When 1T-ZrSe2 (space group P-3m1) is calculated with r²SCAN+D3(BJ), the calculated smallest direct gap is 1.341 eV. In experiments on it, the smallest direct gap is 1.61 eV.
We ran HSE on Hg2ZnTe3 (space group C2, #5) (-0.5% strain applied along the [100] axis) and found that its calculated smallest direct gap is 1.482 eV.